First-principles data

Al6MoNb [P4/mmm, No. 123], -1.5% uniaxial strain along [001] by rVV10 -> volume 15.5 Å³/atom
Fe2CuSe4 [C2/m, No. 12] by r2SCAN meta-GGA (remark: doubtful) -> bulk modulus 41 GPa
Mg3TeSe2 [Immm, No. 71], +2% biaxial strain in the (010) plane by OFR2 -> volume 22.4 Å³/atom
Ta3W2Ni [Cmmm] by r2SCAN meta-GGA -> density 16.63 g/cm³, mean distance to the nearest neighbour 2.727 Å, lattice constant a 4.479 Å, lattice constant b 13.34 Å, lattice constant c 3.240 Å, mean distance from the W site to its 14 nearest neighbours 2.947 Å
GaAlNb6C2 [Amm2, No. 38], +3% biaxial strain in the (010) plane by BEEF-vdW (remark: doubtful: the average over energy may be far from the value at the Fermi level itself, and can even change the other way) -> density of states within about 0.2 eV of the Fermi level 0.451 states/eV per atom
SnGeSSe3 [P21/m, No. 11] by HSE06+D3 -> volume 24.3 Å³/atom
Ge3Sn4 [P-3m1, No. 164] by r2SCAN meta-GGA -> lattice constant a 4.118 Å, lattice constant c 11.78 Å, density 6.646 g/cm³, mean distance to the nearest neighbour 2.856 Å
C6H9N3S2 [P21], at 1 GPa by PBEsol+D3(BJ) -> hole mass (harmonic mean over directions) 6.979 m_e
Fe5B2 [C2/c] by r2SCAN meta-GGA -> net magnetic moment 1.64 μB/atom
MoW5 [C2/m, No. 12], +2.4% biaxial strain in the (100) plane by PET-OMat-S (machine-learned potential) -> energy relative to the unstrained cell 28.89 meV/atom, mean in-plane stress, positive in tension 11.57 GPa
SnO2 [I4/m, No. 87] by DFT (PBEsol) -> volume 15.2 Å³/atom; vs expt.: SnO2 (P42/mnm): volume 11.92 Å³/atom (diffraction)
GaInTa4 [C2/m, No. 12], +2% biaxial strain in the (001) plane by DFT-LDA -> density of states within about 0.2 eV of the Fermi level 0.829 states/eV per atom
TiNiAgAl [F-43m] by DFT (PBEsol) -> volume 14.1 Å³/atom
Nb2Pd3S8 [P-3m1, No. 164] by rVV10 -> volume 24.7 Å³/atom
Cs2SnBr4I2 [I4/mmm] by DFT (PBEsol) -> mean electron effective mass 0.28 m_e
Mg4Hg2STe5 [P3m1], at 1 GPa by HSE06 hybrid DFT -> density of states within about 0.4 eV of the Fermi level 0.163 states/eV per atom